compound & space group & system & theory & cell volume per atom [A^3/atom] & experimental value \\
\hline
aluminum tetraoxycarbide & Cmc2$_1$ & [100] axis strained uniaxially by +1% & DFT (PBEsol) & 12.5 & unstrained Al4CO4 (Cmc21): volume = 12.46 Å³/atom (diffraction) \\